NaPb2FeO6 (sodium lead iron oxide) [Pm] | r2SCAN+U | largest atomic moment 3.98 μB | magnetisation 0.00 T | lead of parallel spins over the best other order -70 meV per magnetic atom
V2O5 (vanadium oxide) [C2/m] | r2SCAN+rVV10 | volume 12.7 Å³ per atom [experiment: V2O5 (Pmmn): volume 12.65 Å³/atom (diffraction)]
LaAcNi2O6 (lanthanum actinium nickel oxide) [R32] | r2SCAN | density 8.32 g/cm³ | energy above competing phases 7 meV/atom | cohesive energy 5.86 eV/atom | states at Fermi level 0.12 per eV per atom
Li3Hf4As5 (lithium hafnium arsenide) [P-3m1] | r2SCAN | volume 17.4 Å³ per atom
NaTi2Te2Se [R-3m] | r2SCAN | volume 23.5 Å³ per atom
BaCuSn2 [Cmcm] | PBE | density 6.51 g/cm³ | energy above competing phases -5 meV/atom | cohesive energy 3.39 eV/atom | states at Fermi level 0.48 per eV per atom
CuPd2F6 (copper palladium fluoride) [P21/c] | r2SCAN | volume 13.1 Å³ per atom
RbCrCl3 (rubidium chromium chloride) [P21/c] | r2SCAN+rVV10 | density 3.16 g/cm³ | energy above competing phases 20 meV/atom | cohesive energy 3.54 eV/atom
BaZnBi2 [I4/mmm] | r2SCAN | volume 32.4 Å³ per atom
K2MoF5 (potassium molybdenum fluoride) [P4/mmm] | r2SCAN+U | largest atomic moment 1.69 μB | magnetisation 0.00 T | lead of parallel spins over the best other order -31 meV per magnetic atom
SrCa2F6 [Immm] | evGW0 from PBE | least direct gap by evGW0 11.69 eV
ZrNiGe (zirconium nickel germanide) [Pnma] | PBE | density 7.80 g/cm³ | energy above competing phases -71 meV/atom | cohesive energy 5.69 eV/atom | states at Fermi level 0.21 per eV per atom
Co-Be compound CoBe3 [Fm-3m] | r2SCAN | net moment 0.00 μB per atom
Na3NiO3 (sodium nickel oxide) [Cmc21] | r2SCAN | computed band gap 1.40 eV
tetragonal TlInTe2 | r2SCAN+rVV10 | energy of formation -0.48 eV per atom
Sr-Au-Bi compound SrAuBi [P63mc] | PBE | volume 30.5 Å³ per atom [experiment: SrAuBi (P63/mmc): volume 28.80 Å³/atom (diffraction)]
Mg-Ru compound MgRu [Pm-3m] | r2SCAN | magnetisation 0.42 T | size of the spin polarisation at Fermi level 70 % | lead of parallel spins over the best other order 0.3 meV per magnetic atom
BaMgZnAs2 (barium magnesium zinc arsenide) [P42/mmc] | r2SCAN | net moment 0.00 μB per atom
Ni3Bi2S2 [R-3m] | r2SCAN | density 8.68 g/cm³ | energy above competing phases 58 meV/atom | cohesive energy 3.75 eV/atom | states at Fermi level 0.41 per eV per atom [experiment: Ni3Bi2S2 (parkerite, Pmc21): density 8.4 g/cm³]
Zr3N3I2 [Immm] | r2SCAN+rVV10 | net moment 0.00 μB per atom
Cu3ZnSiP7 [P-1] | a learned potential, on a structure that the potential relaxed and DFT didn't | volume by a learned potential, on a structure that it relaxed and DFT didn't 16.52 Å³ per atom | formation energy by a learned potential, on a structure that it relaxed and DFT didn't -0.140 eV per atom | energy above rivals by a learned potential, on a structure that it relaxed and DFT didn't 82 meV per atom
TlCu2VO4 (thallium copper vanadium oxide) [P42/m] | r2SCAN | energy of formation -1.41 eV per atom
LaTaON2 [Ima2] | HSE06 | net moment 0.00 μB per atom
Ce2Fe15Ga2 [R-3m] | r2SCAN | density 7.76 g/cm³ | energy above competing phases 134 meV/atom | cohesive energy 4.40 eV/atom | states at Fermi level 0.77 per eV per atom